Simulation summary

PET-MAD-S 1.6 (machine-learned potential) run on beta-NaFeO2-type zinc germanium dinitride, ε_biax = +1% in the (001) plane, all other strains zero finished: strain-induced change in total energy = 3.069 meV atom⁻¹, average in-plane normal stress (+ tensile, − compressive) = 4.236 GPa
r2SCAN+D3(BJ) run on SiH (P-3m1), -3% (0001) biaxial strain finished: min. optical phonon freq. at Γ (imag. as negative) = 421.4 cm⁻¹
DFT (r2SCAN) run on cubic ZrO2 (Fm-3m), at 6 GPa (remark: without LO-TO splitting) finished: maximum zone-center phonon frequency (no LO-TO splitting) = 593 cm⁻¹ [lab value: ZrO2 (monoclinic, P21/c) at ambient pressure: highest zone-centre phonon 753 cm⁻¹ (powder, Raman spectroscopy)]
DFT (PBEsol) run on ScInO3 (R32) finished: mean atomic volume = 12 Å3/atom
DFT-LDA run on CrNbTe4 (P2/m) finished: electronic DOS in a window of about ±0.2 eV centered on the Fermi energy = 0.524 states/eV per atom, spin polarisation in the vicinity of the Fermi level = -3.75 %, maximum atom-resolved spin moment = 2.430 μ_B
PBE+D3 run on SiGe5N8 (Pm) (remark: doubtful) finished: hole eff. mass (directional harmonic avg.) = 6.913 m_e
DFT-LDA run on MgZnO2 (P4/mmm), +2% uniaxial strain along [100], other dimensions held finished: static dielectric constant κ = 17
DFT-LDA run on Cd6S2Se3Te (P3m1) finished: modulus of rigidity (Hill average) = 15.64 GPa, aggregate Young's modulus Y (VRH) = 43.03 GPa, single-crystal elastic constant C11 = 79.00 GPa, single-crystal elastic constant C12 = 49.53 GPa, single-crystal elastic constant C13 = 42.42 GPa, single-crystal elastic constant C33 = 91.24 GPa